First-principles data

Ge5Si in #44 by HISS -> theoretical band gap 1.27 eV
In5PBi2Sb2 in #12 by vdW-DF-cx -> mean atomic volume 27.9 Å3/atom
WNb2C2Si in #194 by DFT-PBEsol -> wavenumber of the lowest-lying optical phonon at the Brillouin zone centre (negative if imaginary) 58.82 cm-1
ScSb2S4Br in #12 by DFT-PBEsol (remark: doubtful: it relaxed to a cell whose proportions differ from the given one's by over 8%) -> wavenumber of the lowest-lying optical phonon at the Brillouin zone centre (negative if imaginary) 51.14 cm-1
Ti2W3 in #166 by EAM (force field) (remark: without LO-TO splitting) -> highest Γ-point phonon frequency 295 cm-1
LiAgCaPbBr6 in #146 by rSCAN -> hole effective mass (harmonic mean over directions) 3.422 mₑ
KNaH4N2 in Pm by DFT-PBEsol -> mean atomic volume 11.9 Å3/atom
AgCoSeS in Cm by MVS -> hole effective mass (harmonic mean over directions) 1.658 mₑ
Pb3MgPtTe5 in R3m by r²SCAN+SOC -> mean atomic volume 29.9 Å3/atom
PtNO2F6 in #65, at 3 GPa by rVV10 (remark: without LO-TO splitting) -> highest Γ-point phonon frequency 2318 cm-1
HgCd3S3Te in #160 by SevenNet-l3i5 (machine-learned potential) -> GH 13.25 GPa, VRH-averaged elastic modulus E 36.27 GPa, C11 65.71 GPa, C12 36.41 GPa, C13 34.02 GPa, C33 75.97 GPa
Sn3Ge4C in P3m1, +2% uniaxial strain along [0001], other dimensions held by DFT (r2SCAN) -> wavenumber of the lowest-lying optical phonon at the Brillouin zone centre (negative if imaginary) 38.57 cm-1
Mg2Cd3S4Se in R3m by DFT-PBEsol (remark: without LO-TO splitting) -> highest Γ-point phonon frequency 367 cm-1
Au, -0.75% [111] uniaxial strain by r²SCAN+D4 (remark: doubtful: the k-mesh, or the interpolation on it, may be too coarse) -> mean atomic volume 17.4 Å3/atom [experimental value: unstrained Au (Fm-3m): volume 16.88 Å³/atom (293 K, diffraction)]
AlCdPt2In2 in #115, using the MgCdPt2In2 cell parameters by DFT (r2SCAN) -> average nearest-neighbour interatomic distance 2.726 Å, average distance from the Al site to its 4 nearest neighbors 2.671 Å
BaZrV2O8 in #164 by hybrid DFT (HSE06) -> volumetric mass density 3.798 g/cm3, average nearest-neighbour interatomic distance 1.811 Å, lattice constant a 5.621 Å, unit-cell edge length c 7.325 Å, average distance from the Zr site to its 6 nearest neighbors 2.074 Å
SnCd3STe3 in #6 by N12 -> formation energy -0.24 eV/atom
In2Te5 in #87, -4.5% equibiaxial strain in (001), other strain components zero by HSE12s -> theoretical band gap 1.22 eV
SnPbAuBr7 in #1 by DD-r²SCANH -> theoretical min. direct gap 2.260 eV
Ta2V2CN in #44 by DFT-PBEsol -> longitudinal wave velocity of the polycrystalline aggregate 5.593 km s⁻¹, polycrystalline shear wave velocity 2.877 km s⁻¹, Debye characteristic temperature from elastic data 415.9 K
SrBe2P2 in #164 by DFT (r2SCAN) -> formation energy -0.80 eV/atom
MgSnN2 in #8 by DFT-PBEsol -> Debye characteristic temperature from elastic data 466.9 K
Sr4SnS5 in #166 by PET-MAD-S 1.6 (machine-learned potential) -> mean atomic volume 27.2 Å3/atom
scheelite SrWO4 in I41/a by r²SCAN+D3(BJ) (remark: without LO-TO splitting) -> highest Γ-point phonon frequency 936 cm-1 [experimental value: highest zone-centre phonon 921 cm⁻¹ (room-temperature Raman scattering)]